Calculated properties

Task: estimate the HSE12s result for BaIrO$_2$ in Cmcm, #63 (-1% biaxial strain in the (010) plane).
Answer: cell volume per atom 16.8 Å3/atom

Q: What does PET-OMat-S (machine-learned potential) give for Sn2Ge13Si in P3m1?
A: The formation enthalpy is 0.04 eV/atom.

Q: What does PET-OMAD-S (machine-learned potential) give for HgMg$_2$S$_2$Te in P3m1, #156 (-0.5% uniaxial strain along [0001])?
A: The cell volume per atom is 26.4 Å3/atom.

Task: estimate the r2SCAN result for VAu3 in Pm-3m (spins up-up-down-down).
Answer: N(E) within ~0.4 eV of E$_F$ 0.737 states/eV per atom, largest atomic spin magnetic moment 2.587 μB and total energy difference ΔE relative to the FM-initialised state 104.8 meV per V atom

Q: What does HSE06 give for ordered Cd$_{0.6}$Zn$_{0.4}$S in I$\bar{4}$m2, #119?
A: The computed E$_{gap}$ is 2.52 eV.

Q: What does r2SCAN give for Co$_2$NiAl in P4/mmm, #123?
A: The cell volume per atom is 11.3 Å3/atom.

Task: estimate the PBEsol result for NbMo$_4$Co in F$\bar{4}$3m, #216 (remark: not the ground state).
Answer: N(E) within ~0.2 eV of E$_F$ 1.605 states/eV per atom, spin polarization around the Fermi energy -22.24 %, Voigt–Reuss–Hill shear modulus 56.67 GPa, polycrystalline Young's modulus (Hill) 155.9 GPa, C$_{11}$ 255.9 GPa and C$_{12}$ 185.2 GPa

Task: estimate the r2SCAN result for Au$_2$PbGa$_2$ in P6$_3$/mmc, #194.
Answer: formation enthalpy -0.17 eV/atom

Q: What does PBEsol give for KInAs in C2/m, #12?
A: The hole effective mass m$_h$* harmonically averaged over directions is 0.717 m_e, the Voigt–Reuss–Hill shear modulus is 10.85 GPa, the polycrystalline Young's modulus (Hill) is 28.63 GPa, the VRH Poisson's ratio is 0.319 and the longitudinal wave speed c$_L$ in a polycrystal is 3.136 km/s.

Q: What does PET-OMAD-S (machine-learned potential) give for BeHgGe$_2$As$_4$ in Ama2, #40?
A: The B$_0$ is 64 GPa.

Task: estimate the LAK result for BaSbTe$_2$F in C2/m, #12 (remark: doubtful: it includes the strain energy of another functional's geometry).
Answer: formation enthalpy -1.71 eV/atom

As measured, MnTe (P63/mmc) has a band gap of 1.3 eV (roughly, an indirect gap, at liquid-helium temperature, on a bulk sample).
Task: estimate the r2SCAN-L result for MnTe in P4/nmm (on the lattice of CoTe).
Answer: computed E$_{gap}$ 0.00 eV

Q: What does HSE06+D3(BJ) give for C$_2$N$_2$Se in Cmce, #64 (at 8 GPa)?
A: The computed lowest direct band-gap energy E$_{dir}$ is 3.906 eV.

Q: What does r2SCAN+D4 give for ordered GaSe$_{0.5}$S$_{0.5}$ in R3m, #160 (+2% biaxial strain in the (0001) plane, other dimensions held)?
A: The hole effective mass m$_h$* harmonically averaged over directions is 0.430 m_e, the energy difference ΔE with respect to the unstrained lattice is 7.507 meV per atom and the mean biaxial stress (tension positive) is 2.621 GPa.

Task: estimate the LDA result for HfTa3C3Si in R3m (remark: doubtful: it includes the strain energy of another functional's geometry).
Answer: formation enthalpy -0.66 eV/atom

Task: estimate the HSE06+D3 result for C$_6$H$_8$N$_{10}$O$_{10}$ in P$\bar{1}$, #2 (-1.6% biaxial strain in the (010) plane).
Answer: computed lowest direct band-gap energy E$_{dir}$ 3.557 eV, energy difference ΔE with respect to the unstrained lattice 0.979 meV per atom and mean biaxial stress (tension positive) -0.624 GPa

Task: estimate the r2SCAN result for Pt3CuGe6 in R-3m (+1% uniaxial strain along [0001]).
Answer: average transverse strain -0.336 %

Task: estimate the PBEsol result for ordered Ba₀.₅Sr₀.₅RhO₃ in P3m1, No. 156.
Answer: formation enthalpy -1.66 eV/atom

Task: estimate the PBEsol result for Na$_5$CuN$_2$ in I4/mmm, #139 (-0.5% uniaxial strain along [001]).
Answer: N(E) within ~0.2 eV of E$_F$ 0.425 states/eV per atom, energy difference ΔE with respect to the unstrained lattice 0.261 meV per atom and uniaxial stress (+ tensile, − compressive) -0.568 GPa

Q: What does HISS give for Ta6W5Nb in Immm?
A: The cell volume per atom is 16.9 Å3/atom.

Task: estimate the LDA result for BaSCl in C2/m, #12.
Answer: computed lowest direct band-gap energy E$_{dir}$ 2.345 eV

Task: estimate the rev-vdW-DF2 result for Ge$_3$SSe$_3$Te$_2$ in P3m1, #156 (-2.4% biaxial strain in the (0001) plane) (remark: doubtful).
Answer: energy difference ΔE with respect to the unstrained lattice 9.480 meV per atom

Task: estimate the HSE06 result for Co$_2$Al$_3$ in I4/mmm, #139.
Answer: N(E) within ~0.2 eV of E$_F$ 0.197 states/eV per atom, spin polarization around the Fermi energy 31.44 % and largest atomic spin magnetic moment 0.939 μB

Q: What does HSE06 give for Cu$_2$HgTiS$_4$ in I$\bar{4}$2m, #121 (+0.75% uniaxial strain along [100])?
A: The computed E$_{gap}$ is 1.29 eV.